Calculated properties

When monoclinic ordered Sn0.5Ge0.5Bi2Te4 (#8) is calculated with PBE+D3 (remark: doubtful: it includes the strain energy of another functional's geometry), the formation energy from the elements is -0.22 eV/atom.
When trigonal Mg5ZnO6 (#157) is calculated with PBEsol+D3(BJ) (remark: doubtful: it includes the strain energy of another functional's geometry), the formation energy from the elements is -2.50 eV/atom.
We ran PBE+D3(BJ) on HfZrS4 (P-3m1) and found that its formation energy from the elements is -1.68 eV/atom.
When rhombohedral Ba4SrAl9 (#160) is calculated with PET-MAD-S 1.6 (machine-learned potential), the formation energy from the elements is -0.30 eV/atom.
We ran LDA on 3R-ZnIn2S4 and found that its formation energy from the elements is -0.67 eV/atom.
When orthorhombic ordered Sn0.5Ge0.25Si0.25N (#28) is calculated with SevenNet-0 (machine-learned potential), the formation energy from the elements is -0.18 eV/atom.
When rhombohedral ordered Ga0.5Al0.5P0.5Sb0.5 (#160) is calculated with PBEsol, the formation energy from the elements is -0.25 eV/atom.
When kesterite-type Cu2ZnSnS4 is calculated with PET-OMAD-S+D3(BJ) (machine-learned potential), the formation energy from the elements is -0.54 eV/atom. When it is measured, the formation enthalpy is -468 kJ/mol (at 298 K, by reaction calorimetry from simple sulphides).
When ScAlO3 perovskite (Pnma) is calculated with LDA (remark: doubtful: it includes the strain energy of another functional's geometry), the formation energy from the elements is -3.79 eV/atom.
When monoclinic TiTaNbAl9 (#8) is calculated with PET-OMAD-S (machine-learned potential), the formation energy from the elements is -0.38 eV/atom.
We ran rev-vdW-DF2 on a free-standing 2D crystal of ordered Hf0.75Zr0.25Se0.25S1.75 and found that its formation energy from the elements is -1.66 eV/atom.
When hexagonal TiMoN2 (#187) is calculated with LDA (remark: doubtful: it includes the strain energy of another functional's geometry), the formation energy from the elements is -1.46 eV/atom.
When CoWMo2Si8 (Immm) is calculated with revPBE (remark: doubtful: it includes the strain energy of another functional's geometry), the formation energy from the elements is -0.29 eV/atom.
When hexagonal TiCo6Si5Ge (#187) is calculated with PET-OMat-S (machine-learned potential), the formation energy from the elements is -0.51 eV/atom.
We ran PBEsol on orthorhombic CrCS (#31) (remark: doubtful: the cell's symmetry or starting geometry may have kept it from a lower structure) and found that its formation energy from the elements is 0.20 eV/atom.
When wurtzite InSb (P63mc) is calculated with PET-MAD-S 1.6 (machine-learned potential), the formation energy from the elements is -0.23 eV/atom. Experiment gives InSb (F-43m) a formation enthalpy of -7.44 kcal/mol (298 K).
When B20 CrSi is calculated with PBEsol, the formation energy from the elements is -0.37 eV/atom. In experiments on it, the formation enthalpy is -13.1 kcal/mol (298 K).
We ran PBE on rhombohedral BiAs3Al4O12 (#160) and found that its formation energy from the elements is -2.03 eV/atom.
When triclinic Te7Se5 (#1) is calculated with r2SCAN+D3(BJ)-ATM (remark: doubtful: it relaxed to a cell whose proportions differ from the given one's by over 8%), the formation energy from the elements is 0.01 eV/atom.
We ran PBE on orthorhombic TiVSi4 (#22) and found that its formation energy from the elements is -0.51 eV/atom.
We ran LAK on monoclinic Pb3Sn2Se2S3 (#12) (remark: doubtful: it includes the strain energy of another functional's geometry) and found that its formation energy from the elements is -0.55 eV/atom.
We ran optB88-vdW on orthorhombic ordered YSc0.5AlIn1.5N4 (#35) (remark: doubtful: it includes the strain energy of another functional's geometry) and found that its formation energy from the elements is -0.91 eV/atom.
We ran PBEsol on orthorhombic ordered ScHf2.5Zr0.5N (#38) and found that its formation energy from the elements is -0.81 eV/atom.
When MnP-type NiGe is calculated with PBEsol (remark: doubtful: it includes the strain energy of another functional's geometry), the formation energy from the elements is -0.37 eV/atom.